SnCdSTe (space group P4/mmm, No. 123)
functional: DFT (LDA)
volume: 25 Å³/atom

V₆NaO₁₅ (space group Cm, No. 8)
functional: PBE+U
net magnetic moment: 0.0 μB/atom

sodium oxide (space group Pn-3m, No. 224)
functional: PET-OMat-S (machine-learned potential)
volume: 22 Å³/atom
measured: Na2O (Fm-3m): volume = 14.25 Å³/atom (diffraction)

ordered As₂S₂Te₀.₅Se₀.₅ (space group Imm2, No. 44), -3% uniaxial strain along [100]
functional: HSE06@PBE
theoretical smallest direct gap: 2.144 eV

Si (space group Ia-3), +3% biaxial strain in the (001) plane, other dimensions held
functional: PET-MAD-S 1.6 (machine-learned potential)
lowest optical phonon at the zone centre (negative if imaginary): 178.0 cm⁻¹

ordered In₀.₇₅Ga₀.₂₅P (space group P-43m, No. 215)
functional: rSCAN
remark: doubtful: it includes the strain energy of another functional's geometry
formation energy: -0.4 eV/atom

GeCuPF (space group P4/mmm)
functional: DFT-r2SCAN
volume: 15 Å³/atom

Pb₃SeTe₂ (space group P-6m2, No. 187)
functional: rev-vdW-DF2
shear modulus (Hill average): 17.95 GPa
Young's modulus (Hill average): 46.92 GPa
elastic constant C11: 55.69 GPa
elastic constant C12: 30.43 GPa
elastic constant C13: 30.07 GPa

NiZnGeO4 (space group Pnma)
functional: PBE+U
net magnetic moment: 0.0 μB/atom

MgGaInO₄ (space group R3m, No. 160)
functional: DFT-PBEsol
volume: 12 Å³/atom

K3Mn2O4 (space group Fddd)
functional: DFT-r2SCAN
largest spin moment on one atom: 4.120 μB

Mg₄GeBr₄ (space group P-43m, No. 215)
functional: DFT-r2SCAN
hole mass (harmonic mean over directions): 0.407 m_e

Ni₃ZnO₄ (space group R-3m, No. 166), +2% biaxial strain in the (0001) plane, other dimensions held
functional: mBJ
theoretical band gap: 3.5 eV

zirconia (space group P4₂/nmc, No. 137), +3.6% biaxial strain in the (001) plane
functional: GW (G₀W₀@LDA)
theoretical smallest direct gap: 5.027 eV
measured: ZrO2 (tetragonal, P42/nmc): smallest direct gap = 5.87 eV (film, nanostructure, 5 nm layers in Al2O3 nanolaminate, Al2O3 absorption subtracted, optical transmission and reflection)

Mn₂LaSr₃O₈ (space group Amm2, No. 38)
functional: DFT-r2SCAN
theoretical gap between filled and empty bands at the mesh's k-points, which can be wider than the band gap (0 if under 0.1 eV): 0.00 eV

Y₃Si₂Cl (space group P-3m1, No. 164)
functional: DFT-PBEsol
theoretical band gap: 0.0 eV